sodium aluminum fluoride (Na<sub>5</sub>Al<sub>3</sub>F<sub>14</sub>) (No. 128) by vdW-DF-cx → a-axis lattice constant 7.049 Å, unit-cell edge length c 10.538 Å; vs experiment: a = 7.01, c = 10.41 Å (chiolite)
La3CuGeSe7 (P63) by B3LYP → a-axis lattice constant 10.945 Å, unit-cell edge length c 6.325 Å; vs experiment: a = 10.725 Å (hexagonal)
strontium magnesium tin selenide (SrMgSnSe<sub>4</sub>) (No. 43) by r²SCAN → a-axis lattice constant 21.963 Å, unit-cell parameter b 22.116 Å, unit-cell edge length c 13.490 Å; vs experiment: a = 21.76, b = 21.858, c = 13.406 Å (293 K, diffraction, on the paper's own axes)
rhombohedral praseodymium aluminate by LAK → a-axis lattice constant 5.383 Å, unit-cell edge length c 13.093 Å; vs experiment: a = 5.334, c = 12.97 Å
cesium sodium bismuth chloride (No. 225) by optB86b-vdW → a-axis lattice constant 10.816 Å; vs experiment: a = 10.843 Å (298 K, diffraction)
inverse spinel magnesium indium sulfide (No. 74) by r²SCANh → a-axis lattice constant 7.645 Å, unit-cell parameter b 7.560 Å, unit-cell edge length c 10.702 Å
NbCo3 (P63mc) by GGA-PBE → a-axis lattice constant 4.710 Å, unit-cell edge length c 15.453 Å
cobalt gallate (No. 74) by LAK → a-axis lattice constant 5.837 Å, unit-cell parameter b 5.983 Å, unit-cell edge length c 8.456 Å
lanthanum oxybromide (No. 129) by r²SCAN+D4 → a-axis lattice constant 4.143 Å, unit-cell edge length c 7.494 Å; vs experiment: a = 4.159 Å (PbFCl type)
GdC2 (I4/mmm) by r²SCAN+D3 → a-axis lattice constant 3.703 Å, unit-cell edge length c 6.249 Å; vs experiment: a = 3.718, c = 6.275 Å (α, tetragonal CaC2 type)
alpha-quartz GeO2 (P3121) by LAK → a-axis lattice constant 5.023 Å, unit-cell edge length c 5.696 Å; vs experiment: a = 4.987, c = 5.652 Å (alpha-quartz type, 300 K, diffraction)
orthorhombic germanium selenide by PBE0 → a-axis lattice constant 11.148 Å, unit-cell parameter b 3.817 Å, unit-cell edge length c 4.552 Å; vs experiment: a = 10.833, b = 3.836, c = 4.395 Å (orthorhombic alpha-GeSe, single crystal, 250.7 K, Pnma setting, single-crystal XRD, on the paper's own axes)
RTP (rubidium titanyl phosphate) by r²SCANh → a-axis lattice constant 12.946 Å, unit-cell parameter b 6.507 Å, unit-cell edge length c 10.521 Å; vs experiment: a = 12.995, b = 6.518, c = 10.582 Å (diffraction, on the paper's own axes)
barium manganese arsenide (No. 139) by PBE0 → a-axis lattice constant 4.221 Å, unit-cell edge length c 13.557 Å; vs experiment: a = 4.169, c = 13.473 Å (tetragonal ThCr2Si2-type, single crystal, 293 K, single-crystal x-ray diffraction)
inverse spinel nickel ferrite (No. 74) by revPBE+D3 (remark: D3 may have made this false) → a-axis lattice constant 5.871 Å, unit-cell parameter b 5.911 Å, unit-cell edge length c 8.257 Å
NiAs-type SnPt by r²SCAN+D3 → a-axis lattice constant 4.115 Å, unit-cell edge length c 5.456 Å; vs experiment: a = 4.108, c = 5.45 Å (diffraction)